First-principles data

rhombohedral LaAlO3 in R-3c
functional: hybrid DFT (HSE06)
mean atomic volume: 10.8 Å3/atom
lab value: volume = 11.05 Å³/atom (diffraction)

Pt3CuIn2 in P6/mmm, No. 191
functional: DFT (r2SCAN)
mean atomic volume: 19.4 Å3/atom

RhSiSe3Cl in C2/m
functional: r²SCAN+rVV10
mean atomic volume: 24.1 Å3/atom

CaSi2Sb in P-1, No. 2
functional: DFT (r2SCAN)
mean atomic volume: 26.0 Å3/atom

MnFeSi5 in Cmcm
functional: DFT (r2SCAN)
mean atomic volume: 13.1 Å3/atom

ReIr2 in I4_1/amd, No. 141
functional: DFT (r2SCAN)
mean atomic volume: 14.3 Å3/atom

In4As2Se3 in P3m1, No. 156
functional: r²SCAN+rVV10
mean atomic volume: 27.5 Å3/atom

Cu3SiTe in P1, No. 1
functional: r²SCAN+rVV10
mean atomic volume: 18.1 Å3/atom